First-principles data

W₄Mo₃ (R-3m), -2.4% isotropic strain within the (0001) plane by PBEsol -> calculated band gap 0.00 eV
Sr₂Ti₂SnO₈ (C2/m) by r2SCAN -> calculated band gap 3.34 eV
Ga₂S₂ClI (Pmm2) by r2SCANh -> calculated band gap 1.45 eV
cubic Na₃SbSe₄ by HSE06@PBE -> calculated band gap 1.79 eV
KYIn₂Cl₆ (R3), sheared by +4.5% between the [1-100] and [0001] axes by HSE06 -> calculated band gap 4.66 eV
Pb₂FeMoO₆ (P4/mmm) by HSE06 (remark: doubtful) -> calculated band gap 0.00 eV
Pb₂SnSTe₂ (I4/mmm), under 4.5 GPa by HSE06 -> calculated band gap 0.29 eV
hexagonal ZrO (P-62m) by SCAN -> calculated band gap 0.00 eV
H₆InGaN₂F₆ (Cm), +1% isotropic strain within the (001) plane by HSE06@PBE -> calculated band gap 6.77 eV
IrAlCl₆ (C2/m) by HSE06 -> calculated band gap 3.65 eV
BaCuZn₂ (Cmcm), +1% isotropic strain within the (100) plane by r2SCAN -> calculated band gap 0.00 eV
BeCd₃S₄ (P-43m) by PBEsol -> calculated band gap 1.68 eV
CoNiP (P4/nmm), -3% biaxial strain in the (100) plane by HSE06 -> calculated band gap 0.00 eV
CuInSe₂ (R-3m), +1.5% isotropic strain within the (0001) plane by r2SCAN -> calculated band gap 0.00 eV; vs measured: unstrained CuInSe2 (chalcopyrite, I-42d): band gap = 0.98 eV
RbYS₂ (R-3m), sheared by +3.6% between the [11-20] and [0001] axes by GLLB-SC -> calculated band gap 4.55 eV; vs measured: RbYS2 (R-3m): optical gap = 4.04 eV (at room temperature, from photoluminescence excitation spectra, on an Eu-doped single crystal)
TaW₂ (Fd-3m) by MS-B86bl -> calculated band gap 0.00 eV
PuIr₃B₂ (P6/mmm), +0.8% isotropic strain within the (0001) plane by LDA -> calculated band gap 0.00 eV
Co4Ni3Ga (I4/mmm), +1% biaxial strain in the (001) plane by r2SCAN -> calculated band gap 0.00 eV
CuAg₂Se (C2/m) by LDA -> calculated band gap 0.00 eV
Lu₄Sb₃Se (Pmm2) by r2SCAN -> calculated band gap 0.00 eV
ZnHg₂Te₃ (Cmc2₁), lattice parameters set to CdHg₂Te₃ values by OFR2 -> calculated band gap 0.00 eV
DyAgCu₄ (F-43m) by r2SCAN -> calculated band gap 0.00 eV
B-Ta₂O₅ by HSE06 -> calculated band gap 4.66 eV; vs measured: Ta2O5 (phase not stated): band gap = 3.9 eV
Pb7SnSe8 (Fm-3m) by LDA -> calculated band gap 0.00 eV
C8H4N2Se2 (P21/c), at 0.5 GPa by HSE06+D3 -> calculated band gap 3.67 eV
TaWCo6 (Pmm2), +1% biaxial strain in the (001) plane by HSE06 -> calculated band gap 0.00 eV
Fr2Bi3 (Fmmm) by HSE06 -> calculated band gap 0.00 eV
double perovskite Sr₂AlTaO₆, uniaxial ε_[110] = +2%, ε⊥ = 0 by TPSSh -> calculated band gap 4.49 eV
C₁₂H₁₀Cl₂ZnN₂O₄ (P-1), -1.5% strain applied along the [100] axis by HSE06+D3 -> calculated band gap 3.52 eV
PtPdNi₃ (Imm2) by HSE06 -> calculated band gap 0.00 eV
Pb₄ZnSeTe₄ (I4/mmm) by SCAN+rVV10 -> calculated band gap 0.49 eV
HgGaCl₄ (P-1), under 2 GPa by GW (G0W0@r2SCAN) -> calculated band gap 4.87 eV